DFT results

Compound & Space group & System & Method & Remark & Result & lab value \\
\hline
CuRu₃ (111) & Pm3̄m & slab thickness = 4.3 Å & PET-OMat-S (machine-learned potential) & - & specific surface energy 1.76 J m-2 & - \\
AlGa₂Ta & I4̄m2 & - & DFT-PBEsol & - & average DOS within approximately ±0.2 eV of the Fermi level 0.158 states/eV per atom; average Fermi velocity 3.859 10⁵ m/s & - \\
fcc iridium & - & - & DFT-PBEsol & - & mean atomic volume 14.1 Å³/atom & volume = 14.15 Å³/atom (diffraction) \\
BiK₃O₃ & P2₁3 & - & DFT-PBEsol & - & bulk modulus B 20 GPa & - \\
fergusonite lanthanum niobate & - & - & DFT-PBEsol & - & a-axis length 7.246 Å; unit cell dimension b 11.42 Å; c lattice constant 5.156 Å; mass per unit volume 6.030 g cm⁻³; mean nearest-neighbour (NN) spacing 1.973 Å; conventional unit-cell parameter β 130.2 ° & a = 5.558, b = 11.529, c = 5.201 Å (monoclinic fergusonite, 300 K, I2/a setting, powder XRD, on the paper's own axes), density = 5.906 g/cm³ (monoclinic, powder, X-ray density, XRD unit cell) \\
rhombohedral tungsten disulfide & - & 2D form, N = 4 layers & HSE06@PBE & doubtful & EA 3.58 eV & - \\
CdF₄Sr & P4/mmm & - & PET-MAD-S 1.6 (machine-learned potential) & - & mean atomic volume 14.5 Å³/atom & - \\
Co₃Ge₂NbSiTa₂ & Amm2 & - & DFT-PBEsol & - & mean atomic volume 13.5 Å³/atom & - \\
CGe₄Si₃Sn₂ & Imm2 & - & DFT-PBE & - & average DOS within approximately ±0.4 eV of the Fermi level 0.146 states/eV per atom & - \\
VW (100) & Cmmm & slab thickness = 7.7 Å & DFT-PBE & - & workfunction 3.98 eV & - \\
PtS₂SeSnTe & - & 2D form & LAK & doubtful: it includes the strain energy of another functional's geometry & enthalpy of formation -0.29 eV per atom & - \\
GeSiO4 & I41md & - & hybrid DFT (HSE06) & - & computed minimum vertical band gap 5.088 eV & - \\
ordered W₀.₅Mo₀.₅ (001) & Imma & slab thickness = 8.9 Å & DFT-PBEsol & - & mean nearest-neighbour (NN) spacing 2.653 Å; slab thickness between the outermost nuclei 6.566 Å; shortest interatomic distance d_min 2.636 Å & - \\
TiWO5 & Pmn21 & (100) surface, 7.6 Å film & DFT-PBE & - & ionization potential (IP) 6.92 eV & - \\
CdMgO₆Zn₄ & P3m1 & neutral Zn vacancy (site 3 of 4), supercell of 36 atoms & rVV10 & doubtful: the moment doesn't fit the electron count, so bands are partly filled on this k-mesh & net spin magnetisation per cell 1.789 Bohr magnetons; largest on-site spin moment 0.291 Bohr magnetons & - \\
ordered CoGa₀.₅Al₀.₅ (110) & P4/mmm & slab thickness = 8.0 Å & DFT-PBEsol & - & workfunction 4.95 eV & - \\
Li2AgNbS4 & P-42m & - & PET-MAD-S 1.6+D3(BJ) (machine-learned potential) & - & mean atomic volume 26.8 Å³/atom & - \\
HfZrGe2O8 & I-4 & Ga substituting for Ge (site 2 of 2), 1 in 4 & DFT-PBE & - & substitutional energy 1.46 eV & - \\
AgAs₂CuS₂ & Pmn2₁ & - & PBE+D3 & - & average DOS within approximately ±0.4 eV of the Fermi level 0.099 states/eV per atom & - \\
CoFe₃NiPd (010) & Amm2 & slab thickness = 3.7 Å & DFT-PBE & - & magnetization M 1.97 μB/atom & - \\
fcc lanthanum & Fm3̄m & - & DFT-PBE & - & a-axis length 5.293 Å; mass per unit volume 6.222 g cm⁻³; mean nearest-neighbour (NN) spacing 3.743 Å; average nearest-neighbor distance around La (CN = 12) 3.743 Å & a = 5.304 Å (β, 293 K), density = 6.17 g/cm³ (β (cubic)) \\
thallium antimony telluride (TlSbTe₂) & R3̄m & (112̄0) slab, slab thickness = 11.2 Å & DFT-PBE & - & EA 4.27 eV & - \\
InAl2P3 & Cmc21 & (100) surface, 6.0 Å film & rev-vdW-DF2 & - & ionization potential (IP) 5.89 eV & - \\
Cl₆Cs₂Si & Fm3̄m & - & AM05 & doubtful & directionally averaged hole effective mass (harmonic mean) 2.326 mₑ & - \\
monoclinic hafnium oxide (001) & P2₁/c & slab thickness = 7.9 Å & DFT-PBE & doubtful: a label or description may not fit the structure that was computed & EA 2.88 eV & HfO2 (phase not stated): electron affinity = 2.5 eV \\
Al₂InO₈ScZn₂ & C2/m & - & DFT (r2SCAN) & - & directionally averaged hole effective mass (harmonic mean) 1.530 mₑ; enthalpy of mixing ΔH_mix from the Imma end members ZnScAlO₄ and ZnInAlO₄ 5.587 meV atom⁻¹ & - \\
tetragonal zirconia & - & - & DFT-PBEsol & - & a-axis length 3.582 Å; c lattice constant 5.172 Å & a = 3.599, c = 5.159 Å (powder X-ray diffraction) \\
S₄SeTe₃Ti₄ & - & 2D form & DFT (LDA) & - & computed band-gap energy 0.00 eV & - \\
N₃Nb₂Ta & R32 & - & DFT-PBEsol & - & enthalpy of formation -1.36 eV per atom & - \\
zinc metavanadate (ZnV₂O₆) & C2 & neutral O vacancy (site 2 of 3), supercell of 36 atoms & DFT-PBE & - & computed widest gap in the density of states around E_F 1.874 eV; computed energy gap between occupied and unoccupied states 0.000 eV & undoped ZnV2O6 (C2/m): band gap = 2.09 eV (powder, diffuse reflectance) \\
In4Al2As3Sb3 & P1 & neutral Sb vacancy (next to 4 In), 24-atom cell & DFT-PBEsol & - & average nearest-neighbor outward relaxation at the defect site -0.231 Å; largest atomic shift in the host crystal 0.868 Å & - \\
MoSi₆W₂ (100) & C2/m & slab thickness = 7.8 Å & DFT-PBEsol & - & workfunction 4.51 eV & - \\